Calculated properties

CsCl-type CoAl | PBEsol | bulk modulus: 196 GPa [measured: bulk modulus = 162 GPa]